| Compound | Space group | System | Method | Atomic volume [Å^3/atom] | experiment |
|---|---|---|---|---|---|
| GeSi3C3Sn | P3m1 | P = 1.5 GPa | GFN1-xTB (tight binding) | 14.0 | - |
| MnPtCo2Ni4 | Pmm2 | - | PET-OMat-S (machine-learned potential) | 11.7 | - |
| ordered ZnSe0.5Te0.5 | P3m1 | - | SevenNet-0 (machine-learned potential) | 26.6 | - |
| InGa3Al2N6 | P3m1 | - | r²SCAN | 11.7 | - |
| pyrargyrite Ag3SbS3 | R3c | - | PET-OMat-S+D3(BJ) (machine-learned potential) | 21.3 | volume 21.91 Å³/atom (diffraction) |
| SnMoS4 | P3m1 | - | r²SCAN+rVV10 | 20.6 | - |
| Ga2InSb3 | P3m1 | - | GGA-PBEsol | 30.4 | - |
| VNbCB | R3m | +1% uniaxial strain along [0001] | r²SCAN+rVV10 | 10.6 | - |
| PdPb2 | I4/mcm | +1% biaxial strain in the (001) plane | optB86b-vdW | 23.7 | unstrained PdPb2 (I4/mcm): volume 22.95 Å³/atom (diffraction) |
| CoIr2RuSi4 | Pm | at 12 GPa | GGA-PBE | 12.8 | - |
| VMoS4 | C2/m | - | rVV10 | 18.0 | - |
| ScCu2InO4 | C2/m | +2% biaxial strain parallel to (010) | r²SCAN | 13.6 | - |
| TlGaBi2 | P4/mmm | at 3 GPa | PET-MAD-S 1.6 (machine-learned potential) | 27.3 | - |
| Mn3PtN | R-3m | - | SevenNet-0 (machine-learned potential) | 12.3 | Mn3PtN (Pm-3m): volume 12.53 Å³/atom (diffraction) |
| ordered Hg0.5Zn0.5Te | P-4m2 | -2.25% uniaxial deformation along [110] | GGA-PBE | 32.6 | - |
| Sc3AlN4 | Pmmm | +0.75% biaxial strain in the (100) plane | r²SCAN | 10.9 | - |